Calculated properties

DFT-PBEsol predicts that Mg6RhCd2 (P-62m) has an atomic volume of 19.8 Å³/atom.
hybrid DFT (HSE06) predicts that BaNb2WSe6 (P-62m) has an atomic volume of 25.5 Å³/atom.
DFT (r2SCAN) gives potassium niobium molybdenum oxide (KNbMoO6) (#8) an atomic volume of 15.5 Å³/atom.
DFT (r2SCAN) gives rubidium cadmium antimonide (RbCdSb) (#194) an atomic volume of 37.5 Å³/atom.
r2SCAN+rVV10 gives cesium tin bromide (CsSn2Br5) (#46) an atomic volume of 34.0 Å³/atom. In the lab, CsSn2Br5 (I4/mcm) shows a volume of 34.36 Å³/atom (diffraction).
DFT (r2SCAN) gives intermetallic Zn7Al (#225) an atomic volume of 14.7 Å³/atom.
r2SCAN+rVV10 predicts that ZnAs2 (I41/amd) has an atomic volume of 22.4 Å³/atom. Experiment gives ZnAs2 (P21/c) a volume of 23.29 Å³/atom (diffraction).
DFT (r2SCAN) gives hafnium telluride (HfTe) (#129) an atomic volume of 25.8 Å³/atom.
r2SCAN+U predicts that Na3Li3Cr2F12 (Ia-3d) has an atomic volume of 11.5 Å³/atom. When it is measured, the volume is 11.71 Å³/atom (diffraction).
r2SCAN+rVV10 predicts that cesium silver iodide (CsAgI2) (#119) has an atomic volume of 40.3 Å³/atom.
r2SCAN+rVV10 predicts that Tl2Cu2HfTe4 (C222) has an atomic volume of 29.0 Å³/atom.
DFT (r2SCAN) predicts that Na2Ca2NF3 (R-3m) has an atomic volume of 13.9 Å³/atom.